DFT results

Within HSE06, the (100) facet of ZrTiO4 (zirconium titanate) (space group #113) (thickness t = 7.1 Å) is found to have a theoretical smallest direct gap of 4.322 eV. In experiments on bulk ZrTiO4 (alloy, Pbcn), the band gap is 3.65 eV (diffuse reflectance at room temperature).
A neutral Al vacancy (V_Al) (site 1 of 7) in Al7P4As3 (space group #8) (42-atom simulation cell) was studied in PBEsol, where its theoretical largest spacing between adjacent energy levels near the Fermi level equals 1.073 eV and its theoretical highest occupied to lowest unoccupied eigenvalue gap equals 0.000 eV.
A neutral Ir vacancy (V_Ir) (site 2 of 3) in Ir5Sc2B4 (space group #69) (33-atom supercell, referenced to the pure elements) was studied in PET-MAD-S 1.6 (machine-learned potential), where its E_f equals 1.92 eV.
Within HSE06, the (110) facet of MgC2 (magnesium acetylide) (space group #136) (thickness t = 13.9 Å) is found to have an E_surf of 0.75 J/m².
Within PBEsol, GaIn3ScN5 (space group #160) is found to have a compression modulus of 145 GPa.
The (010) surface of Ga2AlAsTe3 (space group Cm) (10.2 Å film) was studied in MS0, where its valence band maximum below the vacuum level equals 4.99 eV.
Within PBEsol, CsRbPtBi2 (space group Cmcm) is found to have an effective mass of electrons of 0.16 m₀.
Ni substituting for Zn (5-fold site) in Sr2Au4AgZn3 (space group C222) (1 in 9) was studied in r2SCAN+rVV10 (remark: doubtful: it includes the strain energy of another functional's geometry), where its substitution energy E_sub equals 0.86 eV.